Calculated properties

Task: estimate the DFT-r2SCAN result for In4Al2N3Sb3 in P3m1.
Answer: volume per atom 21.1 Å^3/atom

Q: What does DFT-PBEsol give for NiAuPd3Ga in P-6m2?
A: The DOS near EF (about ±0.2 eV) is 0.574 states/eV per atom.

Q: What does DFT-PBEsol give for Li2USe3 in C2/m, #12?
A: The theoretical density is 6.300 g/cm³, the avg. NN distance rNN is 2.760 Å, the lattice parameter a is 6.859 Å, the length of lattice vector b is 11.87 Å, the unit-cell parameter c is 6.729 Å and the β (conventional cell) is 109.9 deg.

Task: estimate the DFT-r2SCAN result for CaScIn6 in P4/mmm, #123.
Answer: lattice parameter a 4.584 Å, unit-cell parameter c 9.187 Å, theoretical density 6.658 g/cm³ and avg. NN distance rNN 3.202 Å

Experimentally, C14H24Si2 (C2/m) has a = 14.083, b = 10.649, c = 5.723 Å (single crystal, 173 K, single-crystal X-ray diffraction, on the paper's own axes).
Q: What does HSE06+D3 give for C14H24Si2 in C2/m, #12?
A: The lattice parameter a is 13.92 Å, the length of lattice vector b is 10.51 Å, the theoretical density is 1.057 g/cm³, the avg. NN distance rNN is 1.133 Å and the β (conventional cell) is 107.1 deg.

Q: What does SCAN give for Hf2TiVO8 in Pmm2, #25 (at 4.5 GPa)?
A: The DOS near EF (about ±0.4 eV) is 0.121 states/eV per atom, the spin polarization P close to the Fermi level is 98.68 % and the largest on-site spin moment is 1.015 Bohr magnetons.

Q: What does DFT-PBEsol give for HfNbW2Si2 in Amm2, #38?
A: The formation enthalpy is -0.18 eV/atom.

Task: estimate the MACE-MPA-0 (machine-learned potential) result for HfTiAl in P63/mmc, #194.
Answer: VRH shear modulus G 64.18 GPa, E_Hill 165.9 GPa, elastic stiffness c11 214.5 GPa, elastic stiffness c12 120.2 GPa, elastic stiffness c13 58.41 GPa and elastic stiffness c33 297.8 GPa